Task: estimate the DFT-r2SCAN result for Al$_2$WO$_6$ (Pbcn, No. 60).
Answer: enthalpy of formation -2.86 eV/atom

Task: estimate the DFT-r2SCAN result for Y5Pt2Bi (I4/mcm).
Answer: enthalpy of formation -1.02 eV/atom

Q: What does DFT-r2SCAN give for Cr$_2$Cu$_5$Ga$_3$ (P4/mmm, No. 123)?
A: The enthalpy of formation is -0.04 eV/atom.

Task: estimate the DFT-r2SCAN result for CrNi$_2$Ga$_2$ (P4/nmm, No. 129).
Answer: enthalpy of formation -0.28 eV/atom

Task: estimate the DFT-r2SCAN result for Nb$_2$MnB$_4$ (Immm, No. 71).
Answer: enthalpy of formation -0.56 eV/atom

Task: estimate the r2SCAN+U result for Sr$_2$YMnO$_5$ (C2/m, No. 12).
Answer: enthalpy of formation -3.06 eV/atom

Task: estimate the r2SCAN+rVV10 result for CrRuO5 (P1).
Answer: enthalpy of formation -1.46 eV/atom

Q: What does r2SCAN+U give for Ni2ZrO5 (Pbam)?
A: The enthalpy of formation is -1.99 eV/atom.

Q: What does r2SCAN+rVV10 give for Zn$_3$Sn$_3$P$_4$ (P$\bar{4}$m2, No. 115)?
A: The enthalpy of formation is -0.18 eV/atom.

Task: estimate the DFT-HSE06 result for CuFeO2 (I213).
Answer: enthalpy of formation -1.12 eV/atom
When CuFeO2 (R-3m) is measured, the formation enthalpy is -512.9 kJ/mol (298 K, Kubaschewski's thermochemical tables).

Task: estimate the r2SCAN+rVV10 result for YSnVS5 (P21/m).
Answer: enthalpy of formation -1.30 eV/atom

Q: What does r2SCAN+rVV10 give for NiTiTe2 (P-3m1)?
A: The enthalpy of formation is -0.51 eV/atom.

Task: estimate the r2SCAN+rVV10 result for AuP (Imma, No. 74).
Answer: enthalpy of formation -0.10 eV/atom

Q: What does DFT-HSE06 give for Ag4O(SeO4) (I-4)?
A: The enthalpy of formation is -0.32 eV/atom.

Task: estimate the DFT-r2SCAN result for Hf$_3$Mn$_2$RuO (F$\bar{4}$3m, No. 216).
Answer: enthalpy of formation -1.06 eV/atom

Task: estimate the DFT-r2SCAN result for Li$_4$ZnBeO$_4$ (I$\bar{4}$2m, No. 121).
Answer: enthalpy of formation -1.93 eV/atom

Task: estimate the DFT-r2SCAN result for Zn2HfO4 (Fd-3m).
Answer: enthalpy of formation -2.39 eV/atom

Task: estimate the r2SCAN+rVV10 result for Y$_2$TaTe$_5$ (P$\bar{1}$, No. 2).
Answer: enthalpy of formation -1.16 eV/atom

Task: estimate the r2SCAN+rVV10 result for Mn$_3$SiSe$_5$ (I$\bar{4}$m2, No. 119).
Answer: enthalpy of formation -0.55 eV/atom

Q: What does r2SCAN+rVV10 give for MgGa$_2$TiO$_6$ (P2/c, No. 13)?
A: The enthalpy of formation is -2.70 eV/atom.

Q: What does DFT-r2SCAN give for CaMn$_3$Ge (C2, No. 5)?
A: The enthalpy of formation is -0.13 eV/atom.

Q: What does r2SCAN+rVV10 give for Te$_2$S$_3$ (Cm, No. 8)?
A: The enthalpy of formation is 0.08 eV/atom.

Task: estimate the DFT-r2SCAN result for CaMg$_3$Nb$_5$ (C2/m, No. 12).
Answer: enthalpy of formation 0.03 eV/atom

Q: What does r2SCAN+U+rVV10 give for YCoTiI$_7$ (C2/m, No. 12)?
A: The enthalpy of formation is -1.01 eV/atom.